First-principles data

When HgZn₂CdSe₂Te₂ (Cmm2, no. 35) (+2.25% [010]/[100] shear strain) is calculated with DFT-PBE, the energy relative to the unstrained cell is 0.511 meV/atom and the shear stress is 0.245 GPa.
We ran BLYP on TlBiS₂ (thallium bismuth sulfide) (R3̄m, no. 166) and found that its theoretical smallest direct gap is 0.641 eV. Experimentally, it has a band gap of 0.4 eV.
We ran DFT (LDA) on MoFeCo₃Cu₃ intermetallic (P4̄m2, no. 115) and found that its density of states within about 0.2 eV of the Fermi level is 1.009 states/eV per atom, its spin polarisation near the Fermi level is -39.24 % and its largest spin moment on one atom is 2.660 μB.
When SrCuSb (P63/mmc) (+3% biaxial strain in the (0001) plane) is calculated with PBEsol+D3(BJ), the density of states within about 0.2 eV of the Fermi level is 0.032 states/eV per atom.
When TaNbBi₂ intermetallic (Imm2, no. 44) is calculated with DFT-PBEsol (remark: without LO-TO splitting), the top optical phonon is 214 cm⁻¹.
When NdLaCo10 (Pmmm) (-1.5% biaxial strain in the (100) plane) is calculated with DFT-PBE, the density of states within about 0.4 eV of the Fermi level is 1.740 states/eV per atom, the largest spin moment on one atom is 2.619 μB, the energy relative to the unstrained cell is -26.73 meV/atom and the mean in-plane stress, positive in tension is -3.699 GPa.
We ran DFT-PBEsol on NaLaO₂ (sodium lanthanum oxide) (R3̄m, no. 166) (remark: without LO-TO splitting) and found that its top optical phonon is 416 cm⁻¹.
We ran DFT (LDA) on Ge₅Si (P3̄m1, no. 164) (under biaxial strain of -2% in the (0001) plane) (remark: without LO-TO splitting) and found that its top optical phonon is 411 cm⁻¹.
We ran DFT-PBEsol on the yttrium scandium nitride YSc₂N₃ (P3̄m1, no. 164) and found that its density of states within about 0.2 eV of the Fermi level is 0.029 states/eV per atom.
We ran DFT-PBE on the lanthanum yttrium iron oxide LaYFe₂O₆ (P4/mmm, no. 123) and found that its volume is 11.2 Å³ per atom.
When NiAg (R-3m) is calculated with EAM (force field), the lowest optical phonon at the zone centre (negative if imaginary) is 94.15 cm⁻¹.
We ran DFT-r2SCAN on Ge2SiN4 (Pm) (+3.6% shear strain between [001] and [010]) (remark: doubtful) and found that its hole mass (harmonic mean over directions) is 6.475 m_e.
We ran r²SCAN+D4 on HgF (mercurous fluoride) (I4/mmm, no. 139) and found that its volume is 18.1 Å³ per atom. Measurements on it find a volume of 18.25 Å³/atom (diffraction).
When the sodium cobalt aluminum oxide Na₂CoAlO₄ (C2/m, no. 12) (-1.6% uniaxial strain parallel to [001]) is calculated with PET-MAD-S 1.6 (machine-learned potential), the energy relative to the unstrained cell is 2.180 meV/atom and the uniaxial stress, positive in tension is -4.725 GPa.
When L12 scandium trialuminide (under biaxial strain of +1.5% in the (001) plane) is calculated with DFT-r2SCAN, the density of states within about 0.2 eV of the Fermi level is 0.304 states/eV per atom, the mean Fermi velocity is 7.824 10⁵ m/s, the energy relative to the unstrained cell is 4.966 meV/atom and the mean in-plane stress, positive in tension is 3.022 GPa.
When the indium aluminum oxide InAl₃O₆ (R3, no. 146) is calculated with SevenNet-l3i5+D3(BJ) (machine-learned potential) (remark: without LO-TO splitting), the top optical phonon is 712 cm⁻¹.
We ran GFN1-xTB (tight binding) on fluorite-type cobalt disilicide (under biaxial strain of -2.25% in the (111) plane) and found that its energy relative to the unstrained cell is 9.696 meV/atom and its mean in-plane stress, positive in tension is -5.120 GPa.
When the indium aluminum carbide InAl₃C₃ (P6̄m2, no. 187) (+1.5% uniaxial strain parallel to [11̄00]) is calculated with DFT-PBEsol, the density of states within about 0.2 eV of the Fermi level is 0.263 states/eV per atom, the energy relative to the unstrained cell is 1.281 meV/atom and the uniaxial stress, positive in tension is 2.082 GPa.
When Ba3ZrTi2O9 (Pmm2) (at 5 GPa) is calculated with DFT-r2SCAN (remark: doubtful), the hole mass (harmonic mean over directions) is 1.289 m_e.
When ZrCoN2 (R-3m) is calculated with DFT (LDA) (remark: not the ground state), the net moment is 0.16 μB per atom.
We ran DFT-PBEsol on rhombohedral trinickel diselenide and found that its density of states within about 0.2 eV of the Fermi level is 0.406 states/eV per atom.
We ran DFT-PBE on MoAg (Cmmm) (+2% biaxial strain in the (100) plane) and found that its lowest optical phonon at the zone centre (negative if imaginary) is 62.65 cm⁻¹.
We ran DFT-r2SCAN on an ultrathin sheet of InSbTe₃ (both in-plane lattice constants changed by +1.5%) (remark: doubtful) and found that its ionization potential is 5.07 eV.
We ran DFT (LDA) on Sc₂Ge₂Te₅ (P3̄m1, no. 164) (+3% (0001) biaxial strain, out-of-plane dimension fixed) and found that its theoretical band gap is 0.77 eV.